First-principles data

Calculations on CaBaCl4F16 in P422, no. 89 with r2SCAN+rVV10 yield a density of 2.84 g/cm³ and a cohesive energy of 2.74 eV/atom.

Calculations on ScMg3N3 in R-3m, no. 166 with r2SCAN yield a density of 2.99 g/cm³, an energy above competing phases of 111 meV/atom and a cohesive energy of 4.53 eV/atom.

Calculations on the (01-11) surface of Co2Rh in P-3m1 with r2SCAN+rVV10 yield a work function of 5.09 eV.

With r2SCAN, we obtain for CuSi2 in Pmma, no. 51 a volume of 16.6 Å³ per atom.

With r2SCAN, we obtain for AuSbO4 in P21/c a theoretical band gap of 0.88 eV.

With r2SCAN+U, we obtain for the (1 0 1) Nb2Ni4O9 surface in Pbcn, no. 60 a surface energy of 1.37 J/m².

As measured, Bi2O3 (P-421c) has a volume of 16.88 Å³/atom (diffraction). Calculations on Bi2O3 in Pc with r2SCAN yield a volume of 16.8 Å³ per atom.

Calculations on PtPbO2 in Imma, no. 74 with r2SCAN yield a density of 11.69 g/cm³, an energy above competing phases of 10 meV/atom and a cohesive energy of 4.45 eV/atom.

Calculations on CoFeMn in Cmcm, no. 63 with r2SCAN yield a largest atomic moment of 3.42 μB, a magnetisation of 2.53 T, a size of the spin polarisation at Fermi level of 58 % and a lead of parallel spins over the best other order of 24 meV per magnetic atom.

With r2SCAN, we obtain for Ir3FeMn5 in Cmcm, no. 63 a net magnetic moment of 0.00 μB per atom.

Calculations on AgSbO2F2 in C2/c with r2SCAN+U+rVV10 yield a formation energy of -1.72 eV per atom.

Calculations on SnPb7Te8 in Fm-3m, no. 225 with r2SCAN+rVV10 yield a volume of 33.9 Å³ per atom.

With r2SCAN, we obtain for Cu3V5Nb2 in P21/m, no. 11 a largest atomic moment of 1.08 μB, a magnetisation of 0.00 T and a size of the spin polarisation at Fermi level of 0.00 %.

Calculations on the (01-12) Ir5Ni5Ba6Rb4O30 surface in R-3m, no. 166 with r2SCAN yield a surface energy of 0.61 J/m².

With r2SCAN+D4, we obtain for the (1 0 0) Bi2CdHgLi2 surface in P21/m, no. 11 a work function of 3.84 eV.

Calculations on CrIn2O3 in P21/c, no. 14 with r2SCAN+U yield a formation energy of -1.73 eV per atom.

With r2SCAN+rVV10, we obtain for Bi2Sn3 in R-3m, no. 166 a formation energy of 0.03 eV per atom.

With r2SCAN, we obtain for Au4TiLa2O2 in Cmce, no. 64 a formation energy of -1.64 eV per atom.

With G0W0 with the Bethe-Salpeter equation (from r2SCAN), we obtain for Zr2MgO5 in Cmcm, no. 63 an energy of the lowest direct exciton by G0W0 and the Bethe-Salpeter equation of 6.01 eV and a theoretical binding energy of the exciton that the optical gap counts of 0.99 eV.

With r2SCAN+U+rVV10, we obtain for MnAgSbO4F2 in P21/c, no. 14 a formation energy of -1.72 eV per atom.

With r2SCAN+U, we obtain for ScFeZn2O5 in P2/m, no. 10 a density of 4.96 g/cm³ and an energy above competing phases of 15 meV/atom.

Calculations on the (10-12) Ta3Fe7O18 surface in P312, no. 149 with r2SCAN (remark: may be polar) yield a surface energy of 1.12 J/m².

With r2SCAN, we obtain for hexagonal Sn5Ti6 a shear modulus of 63 GPa and a Young's modulus of 158 GPa.

Calculations on NiCo4 in P63/mmc, no. 194 with PBEsol+DMFT at 600 K with a fixed double counting yield a magnetic ions' share of the states at the poorer edge of the gap by DMFT, taken as 0 if there is no gap or a wide band sets it of 0.00 %.

With r2SCAN, we obtain for IrRuO3 in Pm, no. 6 a density of 10.29 g/cm³, an energy above competing phases of 84 meV/atom, a cohesive energy of 5.31 eV/atom and a states at Fermi level of 0.44 per eV per atom.

With r2SCAN, we obtain for MoFeRbO5 in P21, no. 4 a shear modulus of 8 GPa and a Young's modulus of 19 GPa.

With r2SCAN, we obtain for CoSbP2 in Immm (no spin) a volume of 17.4 Å³ per atom.

Calculations on ThLaCaB3N6 in P-1, no. 2 (gap: G0W0, wavelength: 320, thickness: 500) with r2SCAN+rVV10 yield a theoretical Kane energy of the transition across the least direct gap of 0.06 eV.

With r2SCAN, we obtain for Zn2GaMoN4 in Pmn21 a density of 6.06 g/cm³, an energy above competing phases of 124 meV/atom and a cohesive energy of 4.15 eV/atom.

With r2SCAN+rVV10, we obtain for B2PS in P-3m1, no. 164 a shear modulus of 60 GPa and a Young's modulus of 143 GPa.

With r2SCAN, we obtain for Zr2Ba5P3 in P21/c, no. 14 a formation energy of -0.92 eV per atom.

With r2SCAN, we obtain for CsMn8GaGeSe4 in P4/mmm a volume of 25.2 Å³ per atom.